ilmenite TiNiO3 by r2SCAN+rVV10 (remark: not the ground state) => max. atomic spin moment ms 1.653 μB [experiment: ordered moment 2.25 μB (for Ni)]
AgMn2InTe4 (I-42m, tetragonal), +1.5% isotropic strain within the (001) plane by DFT-r2SCAN => max. atomic spin moment ms 4.467 μB, strain energy 1.703 meV/atom, average of the two in-plane principal stresses (tension taken as positive) 0.555 GPa
CuSiO3 (Pmma, orthorhombic), -0.5% isotropic strain within the (001) plane by r2SCAN+D3(BJ) (remark: not the ground state) => max. atomic spin moment ms 0.722 μB, strain energy 0.330 meV/atom, average of the two in-plane principal stresses (tension taken as positive) -0.945 GPa
EuLa2O4I (P4/mmm, tetragonal) by DFT-HSE06 => max. atomic spin moment ms 6.014 μB
RuAlCl6 (R-3m, rhombohedral), uniaxial [0001] strain of +1% by DFT (LDA) (remark: not the ground state) => max. atomic spin moment ms 0.721 μB
Mn2CoAl (F-43m), -1.5% biaxial strain in the (110) plane by DFT-PBEsol (remark: doubtful) => max. atomic spin moment ms 2.302 μB, strain energy 6.945 meV/atom, average of the two in-plane principal stresses (tension taken as positive) -6.830 GPa
LuCoF6 (R-3, rhombohedral) by DFT-HSE06 => max. atomic spin moment ms 3.350 μB
Ca2LaRuO6 (P-1, triclinic) by DFT-PBEsol (remark: not the ground state) => max. atomic spin moment ms 1.674 μB
La2FeAlO6 (I4/m) by PBEsol+U (remark: not the ground state) => max. atomic spin moment ms 4.259 μB
Sr2CrNbO6 (C2/m, monoclinic), uniaxial [010] strain of +2% by DFT-PBEsol (remark: not the ground state) => max. atomic spin moment ms 2.343 μB, strain energy 3.655 meV/atom, σ_uniaxial (tensile > 0) 4.878 GPa
VGaF6 (R-3, rhombohedral), +0.75% isotropic strain within the (0001) plane by MS2 => max. atomic spin moment ms 1.817 μB
Hf2SnVO8 (Cmm2, orthorhombic) by LAK => max. atomic spin moment ms 1.003 μB
monoclinic wolframite-type CuWO4 (P2/c), +2% biaxial strain in the (010) plane by DFT-HSE06 (remark: not the ground state) => max. atomic spin moment ms 0.788 μB, strain energy 5.367 meV/atom [experiment: unstrained CuWO4 (triclinic cuproscheelite, P-1): ordered moment 0.67 μB (for Cu)]
Na2MoF5 (P4/mmm, tetragonal) by r2SCAN+SOC (remark: not the ground state) => max. atomic spin moment ms 2.543 μB, maximum absolute site-resolved orbital moment m_orb 0.055 μB
CsNdS2 (P63/mmc), +1.5% biaxial strain in the (0001) plane by DFT-r2SCAN => max. atomic spin moment ms 3.019 μB, strain energy 3.594 meV/atom, average of the two in-plane principal stresses (tension taken as positive) 1.210 GPa
Mn2RuC6N6 (P-31m, trigonal) by WC (remark: not the ground state) => max. atomic spin moment ms 4.143 μB